[SevenNet-l3i5 (machine-learned potential)] In3N4Ti (Pm-3m) (remark: without LO-TO splitting): highest Γ-point phonon frequency = 461 1/cm
[MACE-MPA-0 (machine-learned potential)] CHfNW (R3m) (remark: without LO-TO splitting): highest Γ-point phonon frequency = 554 1/cm
[SevenNet-0 (machine-learned potential)] LaO8ScTa2 (Cm): arithmetic mean of the Voigt and Reuss shear moduli = 48.16 GPa, polycrystalline Young's modulus (Hill) = 122.2 GPa, Poisson's ratio (Voigt–Reuss–Hill average) = 0.269, polycrystalline longitudinal sound velocity = 4.761 km/s, polycrystalline shear wave velocity = 2.678 km/s, θD from the mean sound velocity = 369.1 K
[LDA] B4Co3Fe5 (Cm), -0.8% biaxial strain in the (010) plane: average volume per atom = 8.2 Å³ per atom
[GFN1-xTB (tight binding)] IrCoNi2Si4 (Pm) (remark: doubtful: it relaxed to a cell whose proportions differ from the given one's by over 8%): average volume per atom = 13.8 Å³ per atom
[PBE] ordered Mo0.25W0.75S0.5Se1.5, freestanding sheet, +1.5% biaxial strain in its plane (remark: doubtful): ionisation energy = 5.20 eV
[HSE06@PBE] platinum ditelluride, freestanding sheet: electron affinity = 3.96 eV
[r²SCAN+rVV10] boron nitride (P-6m2), started as P-6m2: theoretical energy band gap = 4.90 eV [observed: optical gap 6.04 eV (deep-UV cryogenic micro-photoluminescence of the exciton)]
[PBE] tungsten(IV) sulfide, freestanding sheet, -1% biaxial strain in its plane: elastic strain energy = 3.473 meV atom⁻¹, mean in-plane 2D stress (positive = tensile) = -1.837 N/m
[LDA] titanium(IV) oxide(B) (C2/m), +3% biaxial strain in the (001) plane: elastic strain energy = 23.52 meV atom⁻¹, average in-plane stress (σxx + σyy)/2 (tensile > 0) = 10.35 GPa
[HSE06@PBE] PtS2Se2Sn (P3m1): theoretical energy band gap = 1.06 eV
[PBEsol] AgF5Li4 (C2/m), -0.75% biaxial strain in the (001) plane: average volume per atom = 9.7 Å³ per atom
[PBEsol] KO6Ti2Y (Amm2): hole effective mass mh* harmonically averaged over directions = 1.299 m0
[SevenNet-l3i5 (machine-learned potential)] CoIrTi (Imma): average volume per atom = 14.1 Å³ per atom
[MACE-MPA-0+D3(BJ) (machine-learned potential)] ordered Hf0.5Zr0.5Cl4 (P2), +2% biaxial strain in the (100) plane, other dimensions held: elastic strain energy = 1.767 meV atom⁻¹, average in-plane stress (σxx + σyy)/2 (tensile > 0) = 0.450 GPa
[PBEsol] FeNi3Pt3Ti (P-4m2): magnetic moment per atom = 0.66 μ_B/atom